alpha-HGaO2, (010) face, 7.4 Å film
functional: TASK
conduction band minimum below the vacuum level: 2.42 eV

BaAuZn2Ga [I4mm]
functional: r2SCAN
a-axis lattice constant: 4.581 Å
unit-cell parameter c: 10.58 Å

Pt5Al [Cmmm]
functional: BEEF-vdW
enthalpy of formation: -0.45 eV per atom

Y3Ni7Ge4 [C2/m]
functional: r²SCAN-L
D(E) averaged from about 0.4 eV below to about 0.4 eV above E_F: 0.696 states/eV per atom

Ru3Pt4NiAl4 [Cm], platinum-site copper (next to 3 Al and 5 Ru), 1 in 12
functional: r²SCAN+SOC
D(E) averaged from about 0.4 eV below to about 0.4 eV above E_F: 0.673 states/eV per atom

TiTaWAl [P4mm], (110) face, 11.5 Å film
functional: WC
D(E) averaged from about 0.2 eV below to about 0.2 eV above E_F: 0.789 states/eV per atom

CsHSe [P-1], neutral interstitial hydrogen, 36-atom cell, from the pure elements
functional: LDA
remark: doubtful: it includes the strain energy of another functional's geometry
formation enthalpy: 1.20 eV

ordered Sc0.2Al0.8N [Cm], neutral interstitial hydrogen atom, 50-atom cell
functional: LDA
calculated widest band gap in the vicinity of the Fermi level: 2.807 eV
calculated E_LUMO − E_HOMO: 0.000 eV
expt.: Sc0.2Al0.8N (alloy, P63mc): band gap 5.0 eV (film, absorption edge from spectroscopic ellipsometry)